Calculated properties

| Compound | Space group | System | Functional | Remark | Formation energy [eV per atom] | observed |
|---|---|---|---|---|---|---|
| TaY₃O₇ | Cmcm, orthorhombic | - | r2SCAN | - | -3.75 | - |
| PbSnSeTe | P4/nmm, tetragonal | - | PBE | doubtful: it includes the strain energy of another functional's geometry | -0.41 | - |
| ordered Sn₀.₅Si₀.₅O₂ | P2, monoclinic | - | PBEsol | - | -2.10 | - |
| A-type Y₂O₃ | P3̄m1, trigonal | - | revPBE | doubtful: it includes the strain energy of another functional's geometry | -3.37 | Y2O3 (cubic, Ia-3): formation enthalpy = -1905 kJ/mol (thermochemical tables) |
| MnS₂ | P1̄, triclinic | 2D sheet, 1 ML | LDA | doubtful: it includes the strain energy of another functional's geometry | -0.75 | - |
| Ag₂Mg | Cmcm, orthorhombic | - | PBE | doubtful: it includes the strain energy of another functional's geometry | -0.16 | - |
| Hf3Zr2S10 | C2/m | - | SevenNet-l3i5+D3(BJ) (machine-learned potential) | - | -1.67 | - |
| RuNiAl2 | P4/mmm | - | r2SCAN | doubtful: it includes the strain energy of another functional's geometry | -0.75 | - |
| MgPtO2 | R-3m | - | WC | doubtful: it includes the strain energy of another functional's geometry | -1.51 | - |
| TaHfC₂ | R3̄m, rhombohedral | - | PBE | - | -0.86 | - |
| ordered TiSn₀.₅Si₀.₅O₄ | I4̄m2, tetragonal | - | PBE | - | -2.34 | - |
| ordered W₀.₅Mo₀.₅S₂ | Pmma, orthorhombic | 2D sheet, 1 ML | PET-OMAD-S+D3(BJ) (machine-learned potential) | - | -0.90 | - |
| CaF2-type Ga₂Pt | - | - | PBEsol | - | -0.60 | - |
| Ti₂Hf₄C₃N₃ | C2/m, monoclinic | - | PET-OMat-S (machine-learned potential) | - | -1.41 | - |
| ordered Mg₀.₂₅Cd₀.₇₅O | Pm3̄m, cubic | - | r2SCAN | - | -1.60 | - |
| ordered SnS₁.₇₅Se₀.₂₅ | Cm, monoclinic | 2D sheet, 1 ML | SevenNet-l3i5+D3(BJ) (machine-learned potential) | - | -0.44 | - |
| AgKCsSbCl₆ | F4̄3m, cubic | - | PBEsol | doubtful: it includes the strain energy of another functional's geometry | -1.30 | - |
| Tl8C4Te2SeS | R3m | - | PBEsol | - | 0.86 | - |
| fluorite CaF₂ | - | - | r2SCAN | - | -4.25 | formation enthalpy = -290.3 kcal/mol |
| La2Zn6Sn3 | P-62m | - | PBEsol | - | -0.38 | - |
| thortveitite-type Cd₂As₂O₇ | - | - | PBE | - | -1.16 | - |
| NiTiSi₄ | R3̄m, rhombohedral | - | PBE | - | -0.34 | - |
| Ni₃CoZr₂Si₄ | C222, orthorhombic | - | LDA | doubtful: it includes the strain energy of another functional's geometry | -0.90 | - |
| VNbTa₂Ti₂Si₁₂ | C2, monoclinic | - | r2SCAN | - | -0.49 | - |